DFT results

triclinic LaB₃O₆ in P1, #1 / r2SCAN / mean atomic volume 10 Å³ per atom; vs observed: LaB3O6 (C2/c): volume 10.53 Å³/atom (diffraction)
ZrGeTe4 in Cmc21 / PBE / net magnetization 0.0 Bohr magnetons per atom
rhombohedral FeMnLiF₆ in R3, #146 / HSE06 / net magnetization 0.0 Bohr magnetons per atom
Lu2Pt2Sn in P42/mnm / r2SCAN / mean atomic volume 21 Å³ per atom
NbClF3 in C2/m / evGW0 / theoretical band gap E_g 4.1 eV
orthorhombic CoNaN in Cmcm, #63 / r2SCAN / net magnetization 0.0 Bohr magnetons per atom
orthorhombic CuYBaSe₃ in Cmcm, #63, gap: HSE06, wavelength: 589, thickness: 500 / r2SCAN with independent particles and HSE06's gap, where absorption reaches 1 per μm (remark: by direct transitions alone, 0.70 eV above the indirect gap) / photon energy at which the absorption coefficient reaches 1 μm⁻¹ 2.51 eV
orthorhombic CoWZrB₆ in Pmma, #51 / r2SCAN / largest local moment 0.26 μB / saturation magnetisation μ_0M_s 0.04 T / spin polarization ratio at the Fermi energy (absolute value) 14 % / E(lowest non-FM order) − E(FM) 1 meV per magnetic atom
rhombohedral RhLiS₂ in R-3m, #166 / r2SCAN / net magnetization 0.0 Bohr magnetons per atom
V2F7 in Pna21 / a study of an altermagnet's splitting in HSE06 (with r2SCAN+U+rVV10's k-mesh correction) (remark: from a coarse k-mesh) / mean altermagnetic spin-splitting energy calculated with the HSE06 hybrid functional 0.016 eV
hexagonal CuErGe in P6₃mc, #186 / PBE / crystal density 9.04 g/cm^3 / decomposition energy ΔE_d (compound minus competing phases) -58 meV per atom / D(E_F) 0.15 per eV per atom
tetragonal AlZn₂AgTe₄ in I-42m, #121 / r2SCAN / mean atomic volume 30 Å³ per atom